DFT results

1. RuO2 in P42/mnm: MACE-MPA-0 (machine-learned potential) volume per atom 11.0 Å^3/atom; vs lab value: volume 10.45 Å³/atom (diffraction)
2. Cu4Zr2Se3S3 in Cm: r²SCAN+D3(BJ) volume per atom 19.5 Å^3/atom
3. BaSrSi4 in Immm: r²SCAN+D3(BJ)+SOC volume per atom 23.8 Å^3/atom
4. MoTa4Ti in P-1, triclinic: DFT-PBEsol volume per atom 17.0 Å^3/atom
5. MoB in I41/amd, +0.8% biaxial strain in the (100) plane: DFT-HSE06 volume per atom 10.3 Å^3/atom; vs lab value: unstrained MoB (I41/amd): volume 10.23 Å³/atom (diffraction)
6. GaSb: LAK volume per atom 30.6 Å^3/atom
7. Zn4BeS4Te in R3m, rhombohedral: r²SCAN+rVV10 volume per atom 20.0 Å^3/atom
8. LaCaSe2 in R-3m, rhombohedral: DFT-r2SCAN volume per atom 27.2 Å^3/atom
9. ZrWGe2Si2 in P4mm: DFT-r2SCAN volume per atom 15.7 Å^3/atom
10. InCdTlI6 in P312, trigonal: optB88-vdW volume per atom 41.9 Å^3/atom
11. BaPtZn in P63/mmc, +1% uniaxial strain along [11-20]: DFT-PBEsol volume per atom 25.1 Å^3/atom
12. La3AlO in P4/mmm: DFT-r2SCAN volume per atom 25.0 Å^3/atom
13. TlPbNaBr6 in P312, trigonal: DFT-HSE06 volume per atom 35.1 Å^3/atom
14. AlNb2Hf in P4/mmm, tetragonal: WC volume per atom 18.0 Å^3/atom
15. BiKSTe in R3m, rhombohedral: PET-OMat-S+D3(BJ) (machine-learned potential) volume per atom 31.1 Å^3/atom
16. ZnK3F6 in P-1, triclinic, +3% biaxial strain in the (001) plane: HSE03 volume per atom 17.0 Å^3/atom